La2Zr2GeO9 (C2/m, #12), substitutional sulfur impurity at the oxygen site (site 7 of 7), substitution level 1/18
functional: DFT-HSE06
calculated widest band gap in the vicinity of the Fermi level: 4.933 eV
calculated E_gap (HOMO-LUMO): 4.933 eV

Lu4Te3S3O (C2, #5)
functional: MACE-MPA-0 (machine-learned potential)
cell volume per atom: 24.2 Å³ per atom

ordered Si0.5Ge0.5 (C2/m, #12), (001)-oriented surface, H-terminated 6.7 Å slab
functional: DFT-PBEsol
remark: doubtful: the cell's symmetry or starting geometry may have kept it from a lower structure
ionization energy: 5.00 eV

Pb3SnSe2Te2 (R3m), neutral Sn-on-Se antisite (next to 6 Pb), 32-atom cell
functional: DFT-PBEsol
calculated E_gap (HOMO-LUMO): 0.000 eV

Cs2Zn3S4 (Ibam, #72)
functional: DFT-r2SCAN
unit cell dimension a: 5.831 Å
cell length b: 11.35 Å
lattice constant c: 14.01 Å

Sc4Ag2ZnGa (R-3m, #166)
functional: HISS
DOS near EF (about ±0.2 eV): 0.445 states/eV per atom

Al8P5BiAs2 (Pm, #6)
functional: DFT-HSE06
calculated Eg: 0.74 eV

Au2Ga2Sb (P63/mmc, #194)
functional: DFT-PBEsol
incompressibility: 93 GPa

TaNi2 (Fmmm, #69)
functional: DFT-HSE06
cell volume per atom: 12.9 Å³ per atom
experiment: TaNi2 (I4/mmm): volume 13.11 Å³/atom (diffraction)

Cd2SnGeAs4 (I-4), (100) surface, 12.0 Å film
functional: DFT-PBEsol
γ_surf: 0.61 J m⁻²

SrMg2Rh (R3m, #160)
functional: HISS
calculated Eg: 0.00 eV

ScTe4 (P4/mcc, #124), (101)-oriented surface, 9.7-Å-thick slab
functional: DFT-PBEsol
ionization energy: 4.90 eV

LaCoIn5 (P4/mmm), Mn substituting for Co, 1 in 4
functional: DFT-HSE06
remark: doubtful: it includes the strain energy of another functional's geometry
substitution energy: -1.41 eV

VOF3 (vanadium oxytrifluoride) (Cmc21, #36)
functional: r²SCAN+D3(BJ)
formation energy: -2.84 eV per atom

Ti2CrCo (P4/mmm, #123), (110)-oriented surface, 8.4-Å-thick slab
functional: DFT-PBEsol
γ_surf: 2.53 J m⁻²

CaPuO4 (R-3m, #166), (11-20)-oriented surface, 3.8-Å-thick slab
functional: PBEsol+U+SOC
total magnetic moment per atom: 0.26 μ_B/atom

La3N2S (P-3m1), neutral S vacancy, 24-atom cell, from the pure elements
functional: DFT-r2SCAN
energy of formation: 5.11 eV

Ag8Ge (I4/mmm, #139), (100)-oriented surface, 12.9-Å-thick slab
functional: DFT-PBEsol
γ_surf: 1.13 J m⁻²

Ru3Co (P63/mmc, #194)
functional: WC
calculated Eg: 0.00 eV

CrIr5 (P4/mmm)
functional: DFT-PBEsol
DOS near EF (about ±0.2 eV): 0.914 states/eV per atom
shear modulus (VRH average): 225.5 GPa
Hill-averaged Young's modulus: 562.0 GPa
elastic stiffness coefficient c11: 726.0 GPa
elastic stiffness coefficient c12: 146.5 GPa
elastic stiffness coefficient c13: 244.4 GPa

Hf2NiSi2 (P4/mbm, #127), neutral silicon-site vacancy, 30-atom cell, μi = μi(pure element)
functional: SevenNet-0 (machine-learned potential)
energy of formation: 2.56 eV

LaYPS (R3m, #160)
functional: DFT-r2SCAN
formation energy: -2.18 eV per atom

Sn8Ge7Si (P3m1), neutral Si-on-Ge antisite (site 6 of 7), 48-atom cell
functional: DFT-PBEsol
remark: doubtful
DOS near EF (about ±0.4 eV): 0.171 states/eV per atom

BaThP2O8 (C2/c, #15), substitutional germanium impurity at the phosphorus site, substitution level 1/8
functional: optPBE-vdW
cell spin magnetic moment: 1 μB
largest single-site spin moment (m_max): 0.508 μB